hybrid DFT (HSE06) predicts that La2AgAuIn2Ga4 [C2] (+0.8% biaxial strain in the (001) plane) has a cell volume per atom of 22.5 Å^3/atom.

SevenNet-l3i5 (machine-learned potential) gives Mo₂B₃ [Imm2, no. 44] a cell volume per atom of 9.9 Å^3/atom.

MACE-MPA-0 (machine-learned potential) gives Hg₄ZnSSe₄ [R3m, no. 160] a cell volume per atom of 28.7 Å^3/atom.

hybrid DFT (HSE06) predicts that Nb₆Pt₃CuNi₂ [C2/m, no. 12] (at 20 GPa) has a cell volume per atom of 14.0 Å^3/atom.

DFT (r2SCAN) predicts that ordered Ge₀.₅Si₁.₅C₃ [Cm, no. 8] (at 5 GPa) has a cell volume per atom of 9.6 Å^3/atom.

DFT (r2SCAN) predicts that CaWS₄ [I4₁/a, no. 88] has a cell volume per atom of 24.4 Å^3/atom.

vdW-DF predicts that BaSrPdGa [R3m] (at 6 GPa) has a cell volume per atom of 26.2 Å^3/atom.

r2SCAN+rVV10 gives Mg₃ZnZr₄Rh₄ [I4mm, no. 107] a cell volume per atom of 17.4 Å^3/atom.

DFT (PBEsol) predicts that ordered Mg₀.₅Cd₀.₅O [Pmmn, no. 59] has a cell volume per atom of 11.3 Å^3/atom.

hybrid DFT (HSE06) predicts that lithium metastannate [Cmmm, no. 65] (+2.4% axial strain in the [100] direction) has a cell volume per atom of 10.4 Å^3/atom.

MS-PBEl predicts that YNiAuZn [R3m] (+1.5% biaxial strain in the (0001) plane) has a cell volume per atom of 18.6 Å^3/atom.

rVV10 gives Sn₃TeS₂Se₃ [P3m1, no. 156] a cell volume per atom of 26.8 Å^3/atom.

DFT (PBEsol) gives AlGeSi₆ [R3, no. 146] a cell volume per atom of 18.7 Å^3/atom.

PET-OMAD-S (machine-learned potential) gives Nb₄Ta₃Mo₂ [P3̄m1, no. 164] a cell volume per atom of 17.0 Å^3/atom.

AM05 predicts that CuIn₄Sb₄S [R3m, no. 160] has a cell volume per atom of 31.4 Å^3/atom.

MACE-MPA-0 (machine-learned potential) gives RuCo₈ [I4/mmm, no. 139] a cell volume per atom of 11.3 Å^3/atom.

r2SCAN+rVV10+SOC gives Al₄TeSeS₂ [R3m, no. 160] a cell volume per atom of 24.9 Å^3/atom.

DFT (r2SCAN) predicts that Sc4Nb4Sn3Ge [I4mm] has a cell volume per atom of 21.0 Å^3/atom.

hybrid DFT (HSE06) gives CuGaI₄ [C2, no. 5] a cell volume per atom of 40.4 Å^3/atom. Measurements on CuGaI4 (I-4) find a volume of 35.91 Å³/atom (diffraction).

hybrid DFT (HSE06) predicts that SrAs₂ [P2₁/m, no. 11] has a cell volume per atom of 25.8 Å^3/atom.

MS2 predicts that Mg4Te3Se [P63mc] has a cell volume per atom of 31.6 Å^3/atom.

GAM predicts that zinc-blende ZnSe [F4̄3m, no. 216] (-3% axial strain in the [111] direction) has a cell volume per atom of 24.4 Å^3/atom. As measured, unstrained ZnSe (F-43m) has a volume of 22.55 Å³/atom (diffraction).

hybrid DFT (HSE06) gives In₂AlAs₂Sb [P3m1, no. 156] a cell volume per atom of 28.7 Å^3/atom.

r2SCAN+SOC gives niobium disilicide [Cmcm, no. 63] a cell volume per atom of 15.0 Å^3/atom. As measured, NbSi2 (P6222) has a volume of 14.60 Å³/atom (diffraction).